formula; space group; system; functional; remark; result; lab value
BaBiO2Cl; Cmcm; -; r2SCAN+D4; -; minimum optical phonon frequency ω_min at the Γ point (imaginary modes negative) 79.10 cm^-1; -
HfSnS4; P-3m1, no. 164; -; PBE+D3(BJ); without LO-TO splitting; ω_max(Γ) 354 cm^-1; -
CaPbNb2O6; P4mm, no. 99; -; DFT (LDA); -; DOS within ~0.2 eV of EF 0.306 states/eV per atom; -
PtAs2; I4/mmm; -; PBE+D3(BJ); -; "crystal density 10.97 g/cm³; mean nearest-neighbour distance 2.709 Å; a-axis length 3.032 Å; unit-cell parameter c 11.36 Å; ⟨d⟩ from the As site to its 4 NNs 2.709 Å"; PtAs2 (pyrite, Pa-3): density = 10.58 g/cm³
Ca6ZrO8; Fm-3m, no. 225; -; DFT-PBEsol; -; "crystal density 3.559 g/cm³; mean nearest-neighbour distance 2.251 Å; a-axis length 9.502 Å; ⟨d⟩ from the Zr site to its 6 NNs 2.108 Å"; -
tetragonal BaTiO3; P4mm; +0.5% uniaxial strain along [001]; DFT-HSE06; -; computed bandgap energy 3.3 eV; unstrained BaTiO3 (P4mm): band gap = 3.4 eV
Ti4Si3Ge; P2/m; +1% biaxial strain in the (001) plane; DFT-PBE; -; "DOS within ~0.2 eV of EF 0.545 states/eV per atom; energy relative to the unstrained structure 1.065 meV atom⁻¹; average in-plane stress (tensile positive) 1.540 GPa"; -
InGaAl2N4; P3m1, no. 156; -; PET-MAD-S 1.6 (machine-learned potential); -; formation enthalpy -0.9 eV atom⁻¹; -
rhombohedral Sb; R-3m; +0.75% biaxial strain in the (11-20) plane; DFT-PBEsol; -; V/N 30 Å³ per atom; unstrained Sb (R-3m): volume = 29.96 Å³/atom (4 K, diffraction)
MnFePt; I4mm, no. 107; -; DFT-r2SCAN; doubtful: it includes the strain energy of another functional's geometry; formation enthalpy -0.2 eV atom⁻¹; -
Sb2IrCoO6; P4mm, no. 99; -; rev-vdW-DF2; -; "crystal density 7.784 g/cm³; mean nearest-neighbour distance 2.026 Å; a-axis length 3.824 Å; unit-cell parameter c 8.619 Å; ⟨d⟩ from the Sb site to its 4 NNs 2.299 Å"; -
Sr2AlBiO6; P4/mmm, no. 123; -; LAK; doubtful; DOS within ~0.2 eV of EF 0.032 states/eV per atom; -